Computed values

formula, symmetry, system, functional, remark, volume [Å3/atom], measured
Hg1 Pb4 Pt1, I422, -, rSCAN, -, 26.2, -
Al2 B1 N3, P3m1, -, WC, -, 9.0, -
cubic TaC, -, -, LDA, -, 10.7, volume = 11.04 Å³/atom (diffraction)
CuAu-I ordered InGaAs2, P-4m2, +1.5% uniaxial strain along [110], PET-MAD-S 1.6 (machine-learned potential), -, 25.7, -
C1 N3 Ti4, Pmmm, under 12 GPa pressure, PBEsol, -, 9.1, -
CaH2GeO4, I-42d, -, LDA, -, 9.9, -
CdI2-type FeBr₂, P-3m1, +2% [11-20] uniaxial strain, rev-vdW-DF2, -, 24.4, "unstrained FeBr2 (P-3m1): volume = 25.63 Å³/atom (293 K, diffraction)"
Ag1 P2, P2₁/c, -, PET-OMAD-S (machine-learned potential), -, 18.3, volume = 18.76 Å³/atom (diffraction)
zinc-blende InAs, -, -1% [111] uniaxial strain, PBEsol, -, 28.1, unstrained InAs (F-43m): volume = 27.79 Å³/atom (diffraction)
Al2 As1 Ga4 P5, Cm, under biaxial strain of -2% in the (001) plane, RPBE, -, 21.5, -
S7 Se1 V2 W2, Pm, -, PBE+D3(BJ), -, 17.2, -
Ca1 Nb1 O6 Sc2, R32, -, PBE, -, 12.7, -
In1 N6 Sc2 Y3, P3m1, -, r²SCAN, -, 13.2, -
CsCl-type IrAl, -, under 1.5 GPa pressure, PBEsol, -, 13.3, -
NiSi, Fm-3m, -, MACE-MPA-0 (machine-learned potential), -, 13.2, NiSi (Pnma): volume = 12.10 Å³/atom (diffraction)
CdHgSSe, P3m1, +0.75% uniaxial strain along [11-20], Stillinger-Weber (force field), -, 26.5, -
rhombohedral perovskite LaAlO₃, -, -, LDA, -, 10.6, volume = 10.85 Å³/atom (diffraction)
Hf1 Mg4 O8 Sn1, P2/m, -, PBEsol, -, 11.2, -
Ga4 I1 S1 Se2, Cm, -, LDA, doubtful: it relaxed to a cell whose proportions differ from the given one's by over 8%, 23.8, -
MgGeN2, P3m1, -, PBEsol+D3(BJ), -, 12.0, -
Co1 Fe2 Ni3 Pd2, C2/m, under biaxial strain of +1.6% in the (010) plane, PBEsol, -, 12.1, -
TiSiC2, P3m1, -1% uniaxial strain along [0001], MACE-MPA-0 (machine-learned potential), -, 11.9, -
Ge1 N4 Si2, R3m, -, CHGNet 0.3.0 (machine-learned potential), -, 9.1, -
Ba2OI2, Cmmm, -2% uniaxial strain along [010], PET-MAD-S 1.6 (machine-learned potential), -, 34.5, -